## WRuNi2 in P4/mmm
HISS results
D(E) averaged from about 0.2 eV below to about 0.2 eV above EF: 0.521 states/eV per atom
G_VRH: 141.7 GPa
Young's modulus (Voigt–Reuss–Hill average): 369.2 GPa
structural energy difference relative to the I-4m2 form: 26.71 meV atom⁻¹
Poisson's ratio from the Hill-averaged bulk and shear moduli: 0.302
longitudinal wave speed cL in a polycrystal: 6.044 km/s

## tetragonal Ba3AlO4F in #140
r²SCAN+D3(BJ)-ATM results
ΔEf: -3.31 eV per atom

## monoclinic Mg2HfO4 in #12, -1.5% equibiaxial strain in (100)
DFT-PBEsol results
computed direct band gap: 3.835 eV

## tetragonal NbMo4Pt2Al in #115
MACE-MPA-0 (machine-learned potential) results
minimum optical phonon frequency ω_min at the Γ point (imaginary modes negative): 54.26 1/cm

## tetragonal ZrCuGa2 in #129
optB88-vdW results
computed E_gap: 0.00 eV

## Ge2Si in I41/amd, -1% biaxial strain in the (110) plane
sX-LDA results
computed direct band gap: 0.609 eV

## Be4SeO3 in P-43m
SevenNet-0 (machine-learned potential) results
cell volume per atom: 9.5 A^3/atom

## antiperovskite Sr3NSb in #221, -3% equibiaxial strain in (001)
GAM results
computed E_gap: 0.00 eV
expt.: unstrained Sr3NSb (Pm-3m): band gap 1.15 eV (powder, diffuse reflectance)

## cubic Cs2NaIrCl6 in #225, +1.6% strain along [110], no Poisson relaxation
DFT-PBEsol results
strain-induced change in total energy: 0.804 meV atom⁻¹
uniaxial stress σ (positive in tension): 0.588 GPa

## monoclinic MgCu2SiSSe3 in #8
DFT-PBEsol results
remark: doubtful
static relative permittivity: 10.4

## argutite (GeO2), +0.8% uniaxial strain parallel to [001]
PBEsol on HSE06 bands with spin–orbit coupling results
one-third of the trace of the electron mobility tensor at 300 K: 452.9 cm²/Vs
electron mobility along the stress direction at 300 K: 560.7 cm²/Vs
average μe perpendicular to the stress direction at T = 300 K: 399.0 cm²/Vs

## monoclinic Ba2SiF8 in #12
DFT-PBEsol results
static relative permittivity: 7.1

## tetragonal RbK2H2F in #139
MS1 results
electron effective mass m*: 0.86 m0

## rhombohedral La2YAlO6 in #148
DFT (LDA) results
cell volume per atom: 12.5 A^3/atom

## triclinic Ca2Ta2O7 in #2
DFT-PBEsol results
remark: without LO-TO splitting
highest phonon wavenumber at q = 0 (without LO–TO splitting): 870 1/cm

## tetragonal GeTiN2O in #107, same cell size and shape as HfTiN2O
DFT-PBEsol results
D(E) averaged from about 0.2 eV below to about 0.2 eV above EF: 0.046 states/eV per atom